DFT-r2SCAN run on epsilon-FeSi (space group P213), +2.4% uniaxial strain along [001] finished: mean atomic volume = 11 Å^3/atom
AM05 run on Cd5Li2 (space group P4/mbm, No. 127) finished: mean atomic volume = 19 Å^3/atom
PBE+D3(BJ) run on ReSSe (space group R3m) finished: mean atomic volume = 18 Å^3/atom
rSCAN run on B2 RuZr (space group Pm-3m, No. 221) finished: mean atomic volume = 17 Å^3/atom; vs measured: volume = 17.21 Å³/atom (diffraction)
DFT-PBE run on BiZrBaNaO6 (space group I-4m2, No. 119) finished: mean atomic volume = 15 Å^3/atom
DFT-PBE run on Si5GeP8 (space group Pm) finished: mean atomic volume = 21 Å^3/atom
DFT-PBE run on fluorite-type SrCl2 (space group Fm-3m, No. 225), (001)-plane biaxial strain: -1% finished: mean atomic volume = 29 Å^3/atom; vs measured: unstrained SrCl2 (Fm-3m): volume = 28.23 Å³/atom (diffraction)
revTPSS run on BeSiAs2 (space group R3m, No. 160) finished: mean atomic volume = 19 Å^3/atom
PBE+U run on Ni2Na3F7 (space group I4/mmm, No. 139) finished: mean atomic volume = 13 Å^3/atom
DFT-r2SCAN run on In3AlN4 (space group C2/m) finished: mean atomic volume = 12 Å^3/atom
PET-MAD-S 1.6 (machine-learned potential) run on In2AsN (space group P-4m2), -3% biaxial strain in the (001) plane finished: mean atomic volume = 21 Å^3/atom
DFT-PBEsol run on Al3Ni2Co (space group P2_1/m, No. 11) finished: mean atomic volume = 12 Å^3/atom
DFT-PBE run on monoclinic HfO2, (001)-plane biaxial strain: +2% finished: mean atomic volume = 12 Å^3/atom; vs measured: unstrained HfO2 (P21/c): volume = 11.53 Å³/atom (diffraction)
DFT-PBE run on Ni4Co2FeMn (space group Pmm2, No. 25), (010)-plane biaxial strain: +0.5% finished: mean atomic volume = 11 Å^3/atom
DFT (LDA) run on MoSeTe (space group R3m, No. 160), (0001)-plane biaxial strain: -1.2% finished: mean atomic volume = 22 Å^3/atom
DFT-PBE run on CdMgF4 (space group Cmmm, No. 65), (010)-plane biaxial strain: +1.5% finished: mean atomic volume = 14 Å^3/atom
DFT-PBEsol run on GaCuCd4O6 (space group P2/m, No. 10), at 4.5 gigapascals finished: mean atomic volume = 12 Å^3/atom
rev-vdW-DF2 run on Cd2SSe (space group P4/nmm, No. 129) finished: mean atomic volume = 22 Å^3/atom
PET-MAD-S 1.6 (machine-learned potential) run on AlIn3B2P6 (space group Cm, No. 8) finished: mean atomic volume = 20 Å^3/atom
PET-OMAD-S (machine-learned potential) run on Sn3Co3Si (space group Cm, No. 8), (001)-plane biaxial strain: -1% finished: mean atomic volume = 16 Å^3/atom
PET-OMat-S (machine-learned potential) run on ZnBa2TeO6 (space group Fm-3m, No. 225) finished: mean atomic volume = 14 Å^3/atom
DFT-PBEsol run on AlAu (space group R-3m, No. 166) finished: mean atomic volume = 17 Å^3/atom
DFT-PBEsol run on WN (space group P6_3mc, No. 186) finished: mean atomic volume = 12 Å^3/atom; vs measured: WN (P-6m2): volume = 10.23 Å³/atom (diffraction)
rev-vdW-DF2 run on AuPb2Sn2 (space group Ccc2), -1% biaxial strain in the (001) plane finished: mean atomic volume = 29 Å^3/atom